Computed values

NbW2MoSe8 (Imm2), at 3 GPa by PBE+D3(BJ) (remark: doubtful) => density of states within about 0.4 eV of the Fermi level 0.274 states/eV per atom
MgAg2In (Fm-3m) by PBE => density of states within about 0.2 eV of the Fermi level 0.208 states/eV per atom, mean Fermi velocity 14.02 10⁵ m/s
ZnO (F-43m), -3% uniaxial strain along [111] by PBEsol => volume 12 Å³/atom [experiment: unstrained ZnO (P63mc): volume 11.80 Å³/atom (diffraction)]
ordered CdSe0.5Te0.5 (R3m), (0001) in-plane biaxial strain of -3% by vdW-DF2 => volume 35 Å³/atom
ordered In0.25Ga0.75Se0.5S0.5 (P3m1) by MACE-MPA-0+D3(BJ) (machine-learned potential) => volume 25 Å³/atom
ordered Mg0.5Zn0.5Sc2O4 (F-43m) by PBE+U => theoretical band gap 3.6 eV
ordered Ge0.4Si0.6 (R3m), (0001) in-plane biaxial strain of +2.4% by PBE => theoretical band gap 0.3 eV
ordered Zr0.5Ti0.5O2 (Pc), (010) in-plane biaxial strain of -3.6% by LDA => volume 10 Å³/atom
Li2Cl3 (R-3c) by r²SCAN => density of states within about 0.2 eV of the Fermi level 1.079 states/eV per atom
ordered Sn0.25Si0.75O2 (Immm), (010) in-plane biaxial strain of -3% by PBEsol => lattice constant a 5.486 Å, lattice constant b 6.142 Å, lattice constant c 6.064 Å, density 5.379 g/cm³, mean distance to the nearest neighbour 1.773 Å, shortest distance from Si to its first shell of neighbours 1.739 Å
Mg5Zn2O7 (C2/m), +3% biaxial strain in the (100) plane by PBE => longest distance from O to its first shell of neighbours 2.223 Å, strain normal to the (100) plane -1.613 %
bcc niobium by r²SCAN => density of states within about 0.2 eV of the Fermi level 1.448 states/eV per atom, mean Fermi velocity 5.837 10⁵ m/s
TiSiC2 (R3m), +0.8% uniaxial deformation along [0001] by r2SCAN+D3(BJ)-ATM => theoretical smallest direct gap 1.626 eV
Ti2TaVSi4 (Pmmm) by PBEsol => density of states within about 0.2 eV of the Fermi level 0.575 states/eV per atom
Zr4Al3C6 (P63/mmc) by PBE => density of states within about 0.4 eV of the Fermi level 0.096 states/eV per atom
PdCoNi6 (P4/mmm) by PBEsol => volume 11 Å³/atom
ZrTi3O8 (P-4m2), -1.2% biaxial strain in the (110) plane by GFN1-xTB (tight binding) => theoretical smallest direct gap 1.604 eV
ordered Sc0.5In0.5N (R-3m), -2.4% biaxial strain parallel to (0001), zero out-of-plane strain by PBEsol => mean distance to the nearest neighbour 2.224 Å, shortest distance from In to its first shell of neighbours 2.282 Å, longest distance from In to its first shell of neighbours 2.282 Å
Li2SrSnS4 (I-42m), +1.2% uniaxial deformation along [100] by PBEsol => lowest optical phonon at the zone centre (negative if imaginary) 94.44 cm⁻¹, mean electronic relative permittivity 5.367, long-wavelength refractive index (mean over directions) 2.317
HgMnS2 (P3m1) by HSE03 (remark: not the ground state) => largest spin moment on one atom 4.505 μB
LaGa2N3 (P-3m1) by PET-OMAD-S (machine-learned potential) => bulk modulus 174 GPa
scheelite-type NaO4I, (001) in-plane biaxial strain of -1.5% by LDA (remark: doubtful) => hole mass (harmonic mean over directions) 7.457 m_e
ordered ZnS0.2Se0.4Te0.4 (R3m) by PBEsol => lattice constant a 4.074 Å, lattice constant c 49.81 Å, density 5.372 g/cm³, mean distance to the nearest neighbour 2.454 Å
IrPt2NiSi4 (Pm) by PBE => density of states within about 0.2 eV of the Fermi level 0.258 states/eV per atom
L12 PtNi3, at 4 GPa by PBEsol (remark: doubtful) => mean Fermi velocity 2.275 10⁵ m/s
zinc tin nitride (P-6m2) by revTPSS => density of states within about 0.2 eV of the Fermi level 0.254 states/eV per atom
ordered Ga0.25Al0.75N (P-43m), +5.4% [001]/[110] shear strain by LDA (remark: without LO-TO splitting) => highest zone-center phonon 730 cm-1
ordered Sc0.25In0.25Al0.5N (I-4), +2% biaxial strain parallel to (001), zero out-of-plane strain by PBE => static dielectric constant 12
NbWS2Se2 (P-6m2), +3% uniaxial deformation along [11-20] by rev-vdW-DF2 => density of states within about 0.2 eV of the Fermi level 0.477 states/eV per atom
Hf2TiNbN4 (Pmn21), +2% biaxial strain in the (001) plane by rSCAN => volume 11 Å³/atom
Ni2MnTl (Fm-3m) by PBE => lowest optical phonon at the zone centre (negative if imaginary) 135.7 cm⁻¹
NbW3CrN5 (P3m1) by LDA (remark: doubtful) => largest spin moment on one atom 0.000 μB